Simulation summary

crystal  space group  system  theory  remark  result  observed
ZnCdAl2Br8  P1  on the lattice of ZnCdAl2Cl8  rVV10  -  lowest optical phonon frequency at Γ (imaginary shown as negative) 31.43 1/cm  -
HgZn₄O₅  I4/m, No. 87  -  MACE-MPA-0 (machine-learned potential)  -  lowest optical phonon frequency at Γ (imaginary shown as negative) -73.10 1/cm  -
SrCo2Sn2  I4/mmm  -  HSE06  -  lowest optical phonon frequency at Γ (imaginary shown as negative) 103.1 1/cm  -
HgAu₂SiSSe₃  Cm, No. 8  -  PET-OMAD-S (machine-learned potential)  -  lowest optical phonon frequency at Γ (imaginary shown as negative) 23.70 1/cm  -
Ba2SrCaS4  P2/m  +1.5% uniaxial strain along [100]  PET-OMAD-S (machine-learned potential)  -  lowest optical phonon frequency at Γ (imaginary shown as negative) 65.20 1/cm  -
V2SiO5  I41/amd  -1.5% uniaxial strain along [001]  PBEsol  -  lowest optical phonon frequency at Γ (imaginary shown as negative) 115.3 1/cm  -
Al₂In₃As₅  R3m, No. 160  +1.5% uniaxial strain along [0001]  MACE-MPA-0 (machine-learned potential)  -  lowest optical phonon frequency at Γ (imaginary shown as negative) 32.32 1/cm  -
NaMgLaAg  F-43m  -  PET-MAD-S 1.6 (machine-learned potential)  -  lowest optical phonon frequency at Γ (imaginary shown as negative) 70.84 1/cm  -
AlIn₆N₇  I4̄m2, No. 119  -  PBEsol  -  lowest optical phonon frequency at Γ (imaginary shown as negative) 62.62 1/cm; directionally averaged lattice thermal conductivity κL at 300 K 58.09 W/mK; lattice thermal conductivity perpendicular to the c axis at 300 K 69.29 W/mK; average κL at 300 K (isotopically pure) 58.51 W/mK  -
Hf2Mn3Fe  R-3m  +2% uniaxial strain along [0001]  r²SCAN  doubtful  lowest optical phonon frequency at Γ (imaginary shown as negative) 149.8 1/cm  -
TaNbMo8  Cmmm  +1% biaxial strain in the (001) plane  MACE-MPA-0 (machine-learned potential)  -  lowest optical phonon frequency at Γ (imaginary shown as negative) 105.2 1/cm  -
AlLu  Pm3̄m, No. 221  -0.8% uniaxial strain along [001]  SevenNet-l3i5 (machine-learned potential)  -  lowest optical phonon frequency at Γ (imaginary shown as negative) 234.3 1/cm  -
SnPbO₃  R3̄, No. 148  -  PBEsol  -  lowest optical phonon frequency at Γ (imaginary shown as negative) 84.49 1/cm; directionally averaged lattice thermal conductivity κL at 300 K 6.861 W/mK; lattice thermal conductivity perpendicular to the c axis at 300 K 9.714 W/mK; average κL at 300 K (isotopically pure) 6.901 W/mK  -
NiPt₂CoSi₂  R3m, No. 160  -0.75% biaxial strain in the (0001) plane  PBEsol  -  lowest optical phonon frequency at Γ (imaginary shown as negative) 107.0 1/cm  -
LaZrCo2Ge2  P-3m1  -  PBEsol  -  lowest optical phonon frequency at Γ (imaginary shown as negative) 99.94 1/cm  -
SnWS4  P2/m  -  rVV10  -  lowest optical phonon frequency at Γ (imaginary shown as negative) -53.56 1/cm  -
LaOH  R3̄m, No. 166  on the lattice of AcOH  PBEsol  -  lowest optical phonon frequency at Γ (imaginary shown as negative) 88.22 1/cm; relative permittivity εr (electronic contribution, averaged over directions) 4.639; directionally averaged long-wavelength refractive index 2.154; double refraction (ne − no) -0.001  -
ScGe  Cmcm, No. 63  +1.5% shear strain between [001] and [100]  r²SCAN  -  lowest optical phonon frequency at Γ (imaginary shown as negative) 115.5 1/cm  -
In₃AgAs₂S₂  P4̄m2, No. 115  -  HSE06  -  lowest optical phonon frequency at Γ (imaginary shown as negative) 40.29 1/cm  -
Ni₂ReTi₃  P4/mmm, No. 123  +3% uniaxial strain along [100], other dimensions held  r²SCAN  -  lowest optical phonon frequency at Γ (imaginary shown as negative) 94.16 1/cm  -
wurtzite ZnS  P6₃mc, No. 186  -  HSE06  -  lowest optical phonon frequency at Γ (imaginary shown as negative) 72.58 1/cm  -
Cu₄AuLi₅  Cmmm, No. 65  -  PET-OMat-S (machine-learned potential)  -  lowest optical phonon frequency at Γ (imaginary shown as negative) 54.23 1/cm  -
CdI2-type SnSe₂  -  +1.5% uniaxial strain along [1-100]  r2SCAN+D3(BJ)  -  lowest optical phonon frequency at Γ (imaginary shown as negative) 122.1 1/cm; directionally averaged lattice thermal conductivity κL at 300 K 6.553 W/mK; lattice thermal conductivity perpendicular to the c axis at 300 K 9.008 W/mK; average κL at 300 K (isotopically pure) 6.668 W/mK  unstrained SnSe2 (P-3m1): thermal conductivity = 6.9 W/(m K) (single crystal, in the basal plane, 300 K, laser flash)
Hf3TiRh2  P4mm  -1.5% biaxial strain in the (001) plane  PBEsol  -  lowest optical phonon frequency at Γ (imaginary shown as negative) 68.29 1/cm  -
ZnPdZr₄  Cmmm, No. 65  -  SevenNet-l3i5 (machine-learned potential)  -  lowest optical phonon frequency at Γ (imaginary shown as negative) 62.48 1/cm  -
SnTaSe₂  P6̄m2, No. 187  -2.25% uniaxial strain along [1-100]  HSE06  -  lowest optical phonon frequency at Γ (imaginary shown as negative) 32.07 1/cm  -
L10 FePt  P4/mmm  -  HISS  -  lowest optical phonon frequency at Γ (imaginary shown as negative) 168.9 1/cm  -
CuCaTeF  P4/nmm, No. 129  -  PBEsol+SOC  -  lowest optical phonon frequency at Γ (imaginary shown as negative) 40.88 1/cm  -
antiperovskite PtMn₃N  -  -  SevenNet-0 (machine-learned potential)  not the ground state  lowest optical phonon frequency at Γ (imaginary shown as negative) 55.35 1/cm  -
SrCs₂I₃Cl  Immm, No. 71  on the lattice of Cs2CaI3Cl  r²SCAN  -  lowest optical phonon frequency at Γ (imaginary shown as negative) -35.11 1/cm; relative permittivity εr (electronic contribution, averaged over directions) 2.893; directionally averaged long-wavelength refractive index 1.701  -
GaGe₅  P6̄m2, No. 187  -  PBEsol  -  lowest optical phonon frequency at Γ (imaginary shown as negative) -33.85 1/cm  -
CdCuAgSiTe₄  I4̄, No. 82  -  LDA  -  lowest optical phonon frequency at Γ (imaginary shown as negative) 35.54 1/cm  -